Q: What does DFT (PBE) give for zinc blende InP in F-43m?
A: The bulk modulus K is 60 GPa.
Experiment gives it a bulk modulus of 71 GPa (cubic).

Task: estimate the DFT (PBEsol) result for CsCl-type RuSi.
Answer: bulk modulus K 280 GPa

Task: estimate the DFT (PBEsol) result for B20 CoSi in P213 (at 1.5 GPa).
Answer: bulk modulus K 249 GPa
In the lab, CoSi (P213) at ambient pressure shows a bulk modulus of 207 GPa.

Task: estimate the DFT (PBEsol) result for defect chalcopyrite CdGa2Te4 in I-4.
Answer: bulk modulus K 31 GPa

Task: estimate the PET-OMAD-S (machine-learned potential) result for LiNa7Se4 in P-43m.
Answer: bulk modulus K 26 GPa

Q: What does PET-MAD-S 1.6 (machine-learned potential) give for YScGaN3 in P3m1?
A: The bulk modulus K is 187 GPa.

Q: What does PET-MAD-S 1.6 (machine-learned potential) give for Al2CuRh in P3m1?
A: The bulk modulus K is 123 GPa.

Q: What does DFT (PBEsol) give for cubic AlP (+1% biaxial strain in the (001) plane)?
A: The bulk modulus K is 84 GPa.
Experiment gives unstrained AlP (F-43m) a bulk modulus of 95 GPa.

Q: What does DFT (PBEsol) give for CaCu5-type Cu5Sr in P6/mmm?
A: The bulk modulus K is 94 GPa.

Q: What does EAM (force field) give for Al2CuTi in P4/mmm (remark: doubtful: it relaxed to a cell whose proportions differ from the given one's by over 8%)?
A: The bulk modulus K is 78 GPa.

Q: What does DFT (PBEsol) give for rock salt BaTe in Fm-3m (+1.5% uniaxial strain along [110])?
A: The bulk modulus K is 31 GPa.
Experiment gives unstrained BaTe (Fm-3m) a bulk modulus of 35.8 GPa.

Task: estimate the DFT (PBEsol) result for antifluorite Rb2Se in Fm-3m.
Answer: bulk modulus K 15 GPa

Task: estimate the DFT (PBEsol) result for NaCl-type ScP.
Answer: bulk modulus K 105 GPa

Q: What does DFT (PBEsol) give for Rb2IF in P4/mmm?
A: The bulk modulus K is 13 GPa.

Q: What does DFT (PBEsol) give for O3-TiNaO2?
A: The bulk modulus K is 134 GPa.

Q: What does PET-OMAD-S (machine-learned potential) give for WSrSe4 in I41/a?
A: The bulk modulus K is 32 GPa.

Task: estimate the DFT (PBEsol) result for Ru3Ta in Pm-3m.
Answer: bulk modulus K 306 GPa

Q: What does DFT (PBEsol) give for VZrC2 in P4/mmm?
A: The bulk modulus K is 258 GPa.

Task: estimate the DFT (PBEsol) result for InSc2N3 in I4/mmm.
Answer: bulk modulus K 200 GPa

Task: estimate the PET-OMAD-S (machine-learned potential) result for rock-salt MgSe in Fm-3m.
Answer: bulk modulus K 63 GPa
Measurements on it find a bulk modulus of 62.8 GPa (powder, energy-dispersive X-ray diffraction under pressure).

Task: estimate the DFT (PBEsol) result for CuAu-type GaInP2.
Answer: bulk modulus K 75 GPa

Q: What does PET-OMAD-S (machine-learned potential) give for AlB2P2As in I-4m2?
A: The bulk modulus K is 121 GPa.

Q: What does DFT (PBEsol) give for AlGa3P4 in P-4m2?
A: The bulk modulus K is 85 GPa.

Q: What does DFT (PBEsol) give for BiTlTe2 in R-3m?
A: The bulk modulus K is 35 GPa.

Q: What does DFT (PBEsol) give for NaNCO in R3m?
A: The bulk modulus K is 27 GPa.

Q: What does PET-OMAD-S (machine-learned potential) give for A15 PtV3?
A: The bulk modulus K is 221 GPa.

Task: estimate the PET-OMAD-S (machine-learned potential) result for Ni2YSi2 in I4/mmm.
Answer: bulk modulus K 138 GPa

Q: What does DFT-LDA give for B1 LiCl?
A: The bulk modulus K is 41 GPa.
Experiment gives LiCl (Fm-3m) a bulk modulus of 29.8 GPa (rocksalt, 293 K).

Q: What does MACE-MPA-0 (machine-learned potential) give for AlRuNi in P3m1?
A: The bulk modulus K is 201 GPa.

Q: What does DFT (PBEsol) give for C40 VSi2 in P6222?
A: The bulk modulus K is 188 GPa.
Experiment gives it a bulk modulus of 167.2 GPa (single crystal, Hill average of measured single-crystal elastic constants).

Task: estimate the DFT (PBEsol) result for B2 AuZn in Pm-3m.
Answer: bulk modulus K 143 GPa
In the lab, it shows a bulk modulus of 131.5 GPa (single crystal, from measured elastic constants).

Q: What does PBE+D3(BJ) give for brucite MgH2O2 in P-3m1 (at 1.5 GPa)?
A: The bulk modulus K is 66 GPa.
In the lab, MgH2O2 (brucite, P-3m1) at ambient pressure shows a bulk modulus of 39.6 GPa.